First-principles data

* Cd2CrAl3O8 in R-3m, +3.38% shear, axes [11-20] and [0001]: HSE06 maximum spin magnetic moment on a single atom 2.904 Bohr magnetons, energy difference ΔE with respect to the unstrained lattice 2.459 meV/atom, shear stress 2.171 GPa
* Pt3C in P6_322: PET-OMat-S (machine-learned potential) bulk modulus K 234 GPa
* Na3NbO8 in I-42m: PBEsol average electron effective mass 2.21 m_e
* CsKTi2O12I2 in C2, +1.6% biaxial strain in the (001) plane: r2SCAN V/N 16.8 Å³/atom
* KHBr2 in I4/mcm: GW (G0W0@r²SCAN) calculated minimum direct energy gap 6.963 eV
* Ti3VAl2N2 in P3m1: WC D(E) averaged from about 0.4 eV below to about 0.4 eV above E_F 0.502 states/eV per atom
* HfCoNiSi3 in R3m, +1.5% biaxial strain in the (0001) plane: r²SCAN-L D(E) averaged from about 0.2 eV below to about 0.2 eV above E_F 0.348 states/eV per atom
* SrCaTiO4 in Cmcm: PBEsol+U (remark: doubtful) hole effective mass (harmonic mean over directions) 1.353 m_e
* NaLiZnS2 in I-4m2: LDA calculated bandgap 1.86 eV; vs experiment: NaLiZnS2 (alloy, P-3m1): band gap 3.41 eV (UV-Vis transmission)
* Li6PO5I in F-43m, +1% equibiaxial strain in (001): HSE06 average electron effective mass 0.51 m_e
* TiMnIrRu in P4_2/mmc: PET-OMat-S (machine-learned potential) E_form -0.50 eV/atom
* tetradymite-type Bi2Se2Te, +3% equibiaxial strain in (11-20): r²SCAN+D3(BJ) average electron effective mass 0.16 m_e
* Li2TeF6 in P-31m, P-31m chemical order, 33% hetero-pairs: PBEsol E_form -2.00 eV/atom
* YRh2P2 in P4/nmm: SevenNet-l3i5 (machine-learned potential) elastic stiffness c44 26.62 GPa, Poisson's ratio (Voigt–Reuss–Hill average) 0.399, isotropic aggregate V_P 5.291 km s⁻¹, speed of sound (shear waves, polycrystal) 2.166 km s⁻¹, Debye temperature from elastic constants 288.4 K
* Ag3AuHg2O8 in P-1: MACE-MPA-0 (machine-learned potential) E_form -0.22 eV/atom
* CdPb5S2Se4 in P1: MGGAC calculated minimum direct energy gap 0.929 eV